- SiO2 (space group P21/c): non-SCC DFTB (tight binding) volume per atom 13.3 Å^3/atom [measured: SiO2 (P3221): volume = 13.03 Å³/atom (diffraction)]
- tetragonal LaIn2Al2 (space group I4/mmm, No. 139): DFT (LDA) volume per atom 23.1 Å^3/atom
- H6O2ICl (space group R3m): r²SCAN+D3(BJ) volume per atom 13.8 Å^3/atom
- In6PN4Sb (space group P3m1): DFT-r2SCAN volume per atom 20.0 Å^3/atom
- orthorhombic Sc4BS3 (space group Cmmm, No. 65): DFT-PBEsol electrical resistivity at 300 K 18.9 μΩ·cm
- Mg2ZnO3 (space group P-6m2), +1% biaxial strain in the (0001) plane: DFT-PBEsol volume per atom 11.3 Å^3/atom
- monoclinic Na2CdSnSTe3 (space group Cm, No. 8): DFT-PBEsol compression modulus 21 GPa
- wurtzite BP (space group P63mc, No. 186), uniaxial strain ε = +1.6% along [0001]: DFT-HSE06 calculated band gap 1.80 eV [measured: unstrained BP (adamantine, F-43m): band gap = 2.0 eV (300 K)]
- tetragonal Ba3In2O5Se (space group P4/mmm, No. 123): GW (G0W0 from HSE06) calculated band gap 2.32 eV
- tetragonal Ga2S2Se (space group I41md, No. 109): DFT-PBEsol calculated direct gap Eg,dir 2.320 eV
- tetragonal KIn4I5 (space group I4/m, No. 87): SG4 (remark: doubtful: it includes the strain energy of another functional's geometry) formation energy per atom -0.64 eV atom⁻¹
- orthorhombic Cu3Al5 (space group Fmm2, No. 42): HISS calculated band gap 0.00 eV